Li2SrTaNbO7 (P4/mmm), 2 + 2 superlattice by AM05 → formation energy from the elements -2.8 eV atom⁻¹
ScInB2O6 (R-3), 1 + 1 superlattice by MACE-MPA-0 (machine-learned potential) → formation energy from the elements -2.7 eV atom⁻¹
Pb3CdTe2Se2 (Cm), 1 + 1 superlattice by LDA → calculated band gap 0.3 eV
Sr2HfTaO6 (P4/mmm, No. 123), 2 + 2 superlattice by PBEsol → crystal density 7.832 g/cm3, average nearest-neighbour interatomic distance 2.190 Å, unit-cell edge length a 4.058 Å, unit-cell parameter c 16.24 Å, average distance from Ta to its 6 nearest neighbors 2.021 Å, average distance from Hf to its 6 nearest neighbors 2.038 Å
Co2AgPd (P-6m2, No. 187), 2 + 2 superlattice by PBE → average volume per atom 14 Å³ per atom
Cu2AlInO4 (P3m1, No. 156), 1 + 1 superlattice by LDA → calculated band gap 0.0 eV
Sc2TaNbAuAg (Cm, No. 8), 2 + 2 superlattice by PBE → formation energy from the elements -0.1 eV atom⁻¹
TaNbS2F4 (P4/mmm, No. 123), 1 + 1 superlattice by PBEsol → average volume per atom 19 Å³ per atom
ScGe2SbS5, nanosheet, two layers, turned 180°, S over S by r²SCAN+rVV10 → binding energy per unit area between the two layers 0.183 J/m^2
InGaTe2, nanosheet, two layers, turned 180°, Te over a hollow by r²SCAN+D3(BJ) (remark: doubtful) → electron affinity 3.9 eV
GeSe, nanosheet, two layers, turned 180°, Ge over Ge by LDA (remark: doubtful) → E_vac − E_VBM 5.4 eV
VCo3 (I4/mmm) by MACE-MPA-0 (machine-learned potential) → average volume per atom 11 Å³ per atom [lab value: VCo3 (P6/mmm): volume 11.21 Å³/atom (diffraction)]
GeBiSbTe4, nanosheet by rev-vdW-DF2 (remark: doubtful) → E_vac − E_VBM 5.4 eV
K2TaNbO6 (R3m, No. 160) by RPBE → calculated band gap 2.4 eV [lab value: KTa0.5Nb0.5O3 (alloy): band gap 3.6 eV]
MnCuCdAl (P4mm, No. 99) by LDA → calculated band gap 0.0 eV
ZnCdSeTe (Pmm2, No. 25), 1 + 1 superlattice by AM05 → conduction-band effective mass 0.07 m₀